Calculated properties

crystal & symmetry & case & functional & elastic Debye temperature [K] & measured \\
\hline
V3Ga3Al2 & Pmmm & - & DFT-PBEsol & 467.3 & - \\
rubidium iridium sulfide Rb$_{4}$IrS$_{4}$ & C2/m & lattice fixed to that of Cs$_{4}$IrS$_{4}$ & DFT-r2SCAN & 129.3 & - \\
intermetallic Ta$_{2}$CrCu & P4/mmm & - & DFT-r2SCAN & 267.7 & - \\
magnesium mercury beryllium telluride MgHg$_{2}$Be$_{2}$Te$_{5}$ & I$\bar{4}$m2 & - & DFT-PBEsol & 186.2 & - \\
AlB2-type TaB2 & P6/mmm & on the lattice of MoB2 & rev-vdW-DF2 & 641.0 & unstrained TaB2 (P6/mmm): Debye temperature 545 K \\
intermetallic HfPdNiAl & P$\bar{6}$m2 & - & SevenNet-0 (machine-learned potential) & 271.3 & - \\
intermetallic Au$_{8}$Zn$_{2}$Al & C2/m & - & DFT-PBEsol & 170.3 & - \\
cesium titanium sulfide CsTiS$_{2}$ & R3m & - & DFT-PBEsol & 326.7 & - \\
Mg5ZnS2Te4 & P3m1 & - & SOGGA & 210.4 & - \\
strontium zirconium lead oxide Sr$_{2}$ZrPbO$_{6}$ & C2/m & - & DFT-PBEsol & 431.4 & - \\
Mg2HgC3N6 & C2/m & - & DFT-PBEsol & 360.2 & - \\
bismuth copper oxide BiCuO$_{2}$ & R$\bar{3}$m & - & DFT-PBEsol & 210.6 & - \\
niobium gallium carbide Nb$_{2}$GaC & R$\bar{3}$m & - & DFT-r2SCAN & 436.7 & - \\
Au3Li7 & C2/m & on the lattice of Au3Ag7 & DFT-r2SCAN & 171.8 & - \\
indium gallium aluminum arsenide In$_{4}$GaAlAs$_{6}$ & Cm & - & PET-MAD-S 1.6+D3(BJ) (machine-learned potential) & 265.4 & - \\
intermetallic V$_{2}$Ir & I4/mmm & - & DFT-r2SCAN & 398.9 & - \\
Co & Fm$\bar{3}$m & - & DFT-PBEsol & 533.0 & Debye temperature 410 K (cubic) \\
zirconium hafnium tungsten nitride Zr$_{4}$HfWN$_{6}$ & C2/m & - & DFT-r2SCAN & 421.0 & - \\
intermetallic TaZnAl$_{2}$ & I4/mmm & - & BLYP & 404.9 & - \\
Pb$_{4}$CdS$_{2}$Se$_{3}$ & R$\bar{3}$m & lattice fixed to that of Pb$_{4}$MgS$_{2}$Se$_{3}$ & DFT-r2SCAN & 204.4 & - \\
Cu$_{2}$MnSiSSe$_{3}$ & Cm & lattice fixed to that of Cu$_{2}$CdSiSSe$_{3}$ & DFT-PBEsol & 281.5 & - \\
NbOF$_{2}$ & P4/mmm & - & DFT-PBEsol & 508.9 & - \\
SrCaCuO$_{2}$F$_{2}$ & Cmcm & - & DFT-r2SCAN & 478.3 & - \\
titanium bismuth antimonide TiBi$_{2}$Sb & Cmc2$_{1}$ & lattice fixed to that of HfBi$_{2}$Sb & DFT-PBEsol & 199.4 & - \\
intermetallic Ta$_{2}$Pb & I4/mmm & - & DFT-PBEsol & 273.5 & - \\
ordered Cd$_{0.25}$Mg$_{0.75}$S$_{0.75}$Te$_{0.25}$ & R3m & - & N12 & 264.3 & - \\
K$_{5}$AgO$_{2}$Te & P4/mmm & - & DFT-PBEsol & 212.2 & - \\
intermetallic IrCu$_{4}$Al$_{5}$ & C2/m & - & DFT-r2SCAN & 464.1 & - \\
indium gallium aluminum arsenide In$_{3}$GaAl$_{2}$As$_{6}$ & C222 & - & SevenNet-l3i5 (machine-learned potential) & 259.4 & - \\
strontium silver arsenide SrAgAs & I4$_{1}$md & - & PET-MAD-S 1.6 (machine-learned potential) & 226.6 & SrAgAs (P63/mmc): Debye temperature 220 K (single crystal, calorimetric, low-temperature Cp/T fit with T^3 and T^5 terms) \\
Nb2Co3NiSi4 & P-4m2 & - & DFT (LDA) & 562.3 & - \\
Sc4SnSe3 & Cmmm & - & HISS & 375.9 & - \\